## tetragonal CdSnS2 (I4/mcm)
GGA-PBEsol results
formation energy: -0.04 eV per atom

## CaMgGe2Si2 (R3m), -4.5% uniaxial strain along [1-100]
GGA-PBEsol results
density of states within about 0.2 eV of the Fermi level: 0.224 states/eV per atom
energy relative to the unstrained cell: 13.45 meV/atom
uniaxial stress, positive in tension: -4.416 GPa

## Tl2IBr (P4/mmm)
LDA results
volume: 36.2 Å³ per atom

## orthorhombic LaHfNO2 (I212121)
MACE-MPA-0 (machine-learned potential) results
volume: 14.0 Å³ per atom

## Zn5HgS6 (P3m1)
Stillinger-Weber (force field) results
bulk modulus: 78 GPa

## cubic RbO4Cl (F-43m)
PBE+D3(BJ) results
lowest optical phonon at the zone centre (negative if imaginary): -58.67 cm⁻¹

## cubic ordered Y2Mg0.5Zn0.5Se4 (F-43m), at 1 GPa
GGA-PBE results
electron effective mass: 0.23 electron masses

## LiCuBr2, sheet, +1% uniaxial strain in its plane, at right angles to a shortest lattice vector, other dimensions held
GLLB-SC results
theoretical smallest direct gap: 4.983 eV

## monoclinic GeSi5 (Cm)
r²SCAN results
shortest distance from Ge to its first shell of neighbours: 2.375 Å
longest distance from Ge to its first shell of neighbours: 2.432 Å

## cubic ordered Hf0.5Zr0.5Mo2 (F-43m), at 10 GPa
GGA-PBEsol results
remark: without LO-TO splitting
highest zone-center phonon: 369 cm⁻¹

## tetragonal MnFeNi6 (P4/mmm)
SevenNet-0 (machine-learned potential) results
remark: without LO-TO splitting
highest zone-center phonon: 288 cm⁻¹

## GdPtHgZn (F-43m)
r²SCAN results
magnetic moment: 1.81 μB per atom

## rhombohedral Li5F3Cl2 (R-3m)
HSE06 results
theoretical band gap: 6.24 eV

## trigonal Ir3Ag2Cu (P3m1), on the lattice of Co3Ag2Cu
WC results
theoretical band gap: 0.00 eV

## rhombohedral Sb
GGA-PBE results
lattice constant a: 4.377 Å
lattice constant c: 11.49 Å
density: 6.363 g/cm³
mean distance to the nearest neighbour: 2.954 Å
shortest distance from Sb to its first shell of neighbours: 2.954 Å
longest distance from Sb to its first shell of neighbours: 2.954 Å
experiment: a = 4.31, c = 11.279 Å (powder, 298 K), density 6.684 g/cm³ (metallic, hexagonal)

## rhombohedral TiAl4 (R-3m)
GGA-PBEsol results
density of states within about 0.2 eV of the Fermi level: 0.577 states/eV per atom

## orthorhombic Zr2TiSiO8 (Cmmm), -3% uniaxial strain along [100]
GGA-PBE results
volume: 11.0 Å³ per atom

## tetragonal Ta2W2TiC5 (I4/mmm)
SevenNet-l3i5 (machine-learned potential) results
formation energy: -0.40 eV per atom

## tetragonal HgP4 (P41212)
LDA results
electron effective mass: 0.20 electron masses

## chalcopyrite LiInTe2 (I-42d)
PBE+D3(BJ) results
theoretical smallest direct gap: 1.387 eV
experiment: band gap 1.46 eV (chalcopyrite)

## rhombohedral SnZnTeSe (R3m)
SevenNet-0 (machine-learned potential) results
formation energy: -0.45 eV per atom

## cubic CeZrNi4 (F-43m), +3% uniaxial strain along [111], other dimensions held
LDA results
density of states within about 0.2 eV of the Fermi level: 1.537 states/eV per atom
energy relative to the unstrained cell: 9.152 meV/atom
uniaxial stress, positive in tension: 7.059 GPa

## wurtzite HgS, -2.4% uniaxial strain along [11-20]
GGA-PBE results
lowest optical phonon at the zone centre (negative if imaginary): 24.33 cm⁻¹

## orthorhombic MgFeCr4O8 (Imm2), -0.75% uniaxial strain along [100]
GGA-PBEsol results
largest spin moment on one atom: 3.528 μB

## rhombohedral In5GaN6 (R3)
GFN1-xTB (tight binding) results
elastic constant C44: 25.71 GPa
Poisson's ratio (Hill average): 0.325
Vickers hardness (empirical estimate): 4.798 GPa
longitudinal speed of sound in a polycrystal: 4.484 km/s
transverse speed of sound in a polycrystal: 2.283 km/s
elastic Debye temperature: 299.1 K

## MgGePb2N4 (Ama2)
optB88-vdW results
volume: 16.4 Å³ per atom

## tetragonal Ge2TiSnO6 (P4mm)
GGA-PBE results
remark: doubtful: it includes the strain energy of another functional's geometry
formation energy: -1.65 eV per atom

## hexagonal NaNbS2 (P63/mmc), -1.5% biaxial strain in the (0001) plane
HSE06@PBE results
theoretical smallest direct gap: 1.861 eV

## CoAl3 (R-3m)
PET-OMat-S (machine-learned potential) results
shear modulus (Hill average): 51.28 GPa
Young's modulus (Hill average): 132.0 GPa
elastic constant C11: 167.3 GPa
elastic constant C12: 76.43 GPa
elastic constant C13: 60.22 GPa
elastic constant C33: 200.9 GPa

## rhombohedral La2ScFeO6 (R-3), at 20 GPa
PBEsol+U results
magnetic moment: 0.50 μB per atom

## tetragonal ZrO2
GGA-PBEsol results
electron effective mass: 0.76 electron masses

## tetragonal ordered HgS0.25Se0.25Te0.5 (P4/mmm)
SevenNet-l3i5 (machine-learned potential) results
elastic constant C44: 14.41 GPa
Poisson's ratio (Hill average): 0.373
longitudinal speed of sound in a polycrystal: 2.719 km/s
transverse speed of sound in a polycrystal: 1.222 km/s
elastic Debye temperature: 137.8 K